At the r2SCAN+rVV10 level, cubic ZrIr3(111) deposited on trigonal GeO2(10-10) (remark: this method failed a lab check: work of separation) shows a work of separation of 2.73 J/m².

At the DFT-HSE06 level, Ca16Si17N34 in F-43m shows a sizes of the largest moments within atomic spheres (N) of 0.20 μB.

At the GW (G₀W₀@r2SCAN) level, orthorhombic perovskite lanthanum scandium oxide shows a calculated band gap of 6.43 eV. Measurements on it find a band gap of 6.0 eV (onset of optical conductivity).

According to r2SCAN+rVV10, the 197Au Mössbauer spectrum of NiAuBi3 in P21/m has a quadrupole splitting (Au) of -1.11 mm/s, a field gradient Vzz (Au) of -10.5 ×10²¹ V/m² and a field gradient's asymmetry (Au) of 0.04.

At the GW (G₀W₀@HSE06) level, Cu2BeGeTe4 in I-4 shows a calculated band gap of 0.95 eV.

According to DFT-r2SCAN, CrAuAl2 in P4/mmm, tetragonal has a quadrupole coupling size (Au) of 215 MHz and a highest NQR line (Au) of 108 MHz.

At the DFT-r2SCAN level, W0.7Mo0.3 metallic glass (remark: a learned potential made the glass) shows a Young's modulus of 190.534 GPa.

At the DFT-r2SCAN level, Na2Ag3OsO6 in C2/m, monoclinic shows a quadrupole coupling size (Os) of 600 MHz and a highest NQR line (Os) of 301 MHz.

According to r2SCAN with spin–orbit coupling, Zr3Fe2In3 in P-62m, hexagonal has an orbital moments (spins along c, Zr) of -0.022 μB and an orbital moments (spins along a, Zr) of -0.019 μB.

At the DFT-r2SCAN level, Sc3ZnAl in Cmcm, orthorhombic shows an electrons outside the atoms per formula unit of 0.30.

According to r2SCAN with spin–orbit coupling, TiFeNiSn in F-43m, cubic has an orbital moments (spins along c, Fe) of 0.034 μB and an orbital moments (spins along a, Fe) of 0.036 μB.

According to DFT-r2SCAN, PdPt2F9 in C2, monoclinic has an electron density of states mass of 2.2 m_e, an effective density of conduction states at 300 K of 8.2e+19 per cm³, a distance to the next conduction band of its spin of 0.33 eV, a distance to the conduction bottom of the other spin of 0.14 eV, a hole mass of 19 m_e and a hole density of states mass of 9.4 m_e.

At the DFT-r2SCAN level, Fe2IrPt5 in Pbam, orthorhombic shows a field gradient's asymmetry (Fe) of 0.78, a field gradient Vzz (Ir) of -5.84 ×10²¹ V/m², a field gradient's asymmetry (Ir) of 0.20, a quadrupole coupling size (Ir) of 115 MHz and a highest NQR line (Ir) of 58.0 MHz.

According to DFT-r2SCAN, BaSi2 in P4332 has a rms displacement along one axis at 0 K (Ba) of 0.040 Å and a rms displacement along one axis at 0 K (Si) of 0.053 Å.

According to DFT-r2SCAN, MoRuP in Pnma, orthorhombic has a lowest plasmon of 23.90 eV and a width of hyperbolic range of 0.00 eV.

According to HSE06 with spin–orbit coupling, holes in Na2CaP4O12 in P4/nbm, tetragonal has a Seebeck coefficient at 300 K (doping 1e+21 per cm³) of 41 μV/K.

According to DFT-r2SCAN, YTiTaIr2 in I-4m2, tetragonal has a field gradient Vzz (Ir) of -18.5 ×10²¹ V/m² and a field gradient's asymmetry (Ir) of 0.31.

At the DFT-r2SCAN level, Sr3RhAu in P2_1/c, monoclinic shows a field gradient Vzz (Au) of -8.90 ×10²¹ V/m², a field gradient's asymmetry (Au) of 0.20, a quadrupole coupling size (Au) of 118 MHz and a highest NQR line (Au) of 59.2 MHz.

According to DFT-r2SCAN, SrRuF6 in C2, monoclinic has a rms displacement along one axis at 0 K (Sr) of 0.042 Å, a rms displacement along one axis at 0 K (Ru) of 0.038 Å and a rms displacement along one axis at 0 K (F) of 0.071 Å.

At the r2SCAN with HSE06 band edges level, Ba on Y's site in BaY4Si5O17 in P21/m (site 4f at 0.35 0.66 0.02, in the growth that favours it most) (remark: further charges may be stable) shows a formation energy with Fermi level at valence band top (charge 0) of 2.43 eV and a formation energy with Fermi level at valence band top (charge -1) of 4.17 eV.

At the DFT-r2SCAN level, BaPtGaAl2 in I4mm, tetragonal shows a field gradient Vzz (Pt) of -4.72 ×10²¹ V/m² and a field gradient's asymmetry (Pt) of 0.00.

According to r2SCAN+rVV10, Ba6Pd2Au in C2/m, monoclinic has a field gradient Vzz (Pd) of -1.48 ×10²¹ V/m², a field gradient's asymmetry (Pd) of 0.20, a quadrupole coupling size (Pd) of 23.6 MHz, a highest NQR line (Pd) of 7.01 MHz, a field gradient Vzz (Au) of 3.31 ×10²¹ V/m² and a field gradient's asymmetry (Au) of 0.94.

According to DFT-HSE06, P_{Ge}–Y_{Ge} in α-quartz germanium oxide (remark: the host may rearrange around P_Ge–Y_Ge(+2); shallow levels aren't counted) has a highest stable charge of 2 e.

According to r2SCAN+rVV10, NaI2 in C2/c has a daylight through a 10 nm film of 80 %.

At the DFT-r2SCAN level, V6FeCo in P4/mmm, tetragonal shows a mean field temperature of 707 K.

According to DFT-r2SCAN, the 193Ir Mössbauer spectrum of Fe2IrPt in P4/mmm, tetragonal has a quadrupole splitting (Ir) of 0.91 mm/s, a field gradient Vzz (Ir) of 5.88 ×10²¹ V/m² and a field gradient's asymmetry (Ir) of 0.00.

According to r2SCAN+rVV10, IrBrF2 in C2/m, monoclinic has a field gradient Vzz (Ir) of 2.53 ×10²¹ V/m², a field gradient's asymmetry (Ir) of 0.58, a quadrupole coupling size (Ir) of 49.9 MHz and a highest NQR line (Ir) of 26.3 MHz.

At the r2SCAN+rVV10 with HSE06 band edges level, rhombohedral NaHoS2(10-14) deposited on cubic Si(100) (remark: 4f levels left out) shows a valence offset (film less substrate) of -1.47 eV and a conduction offset (film less substrate) of 0.53 eV.

According to r2SCAN with spin–orbit coupling, Ti5MnCo6 in Cmmm has an orbital moments (spins along a, Mn) of 0.013 μB and an orbital moments (spins along b, Mn) of 0.014 μB.

At the DFT-r2SCAN level, Cu2AlBSe4 in I-4, tetragonal (remark: signs depend on the cell's orientation) shows an electrons' part of the Pockels coefficient (r41) of 0.21 pm/V and an electrons' part of the Pockels coefficient (r63) of 0.20 pm/V.

At the HSE06 with spin–orbit coupling level, SnSiSe4 in P-42c shows a undoped Seebeck coefficient (600 K) of -866 μV/K.

At the DFT-r2SCAN level, Sc3ZrPt4 in I4/mmm, tetragonal shows a field gradient Vzz (Pt) of 1.83 ×10²¹ V/m² and a field gradient's asymmetry (Pt) of 0.75.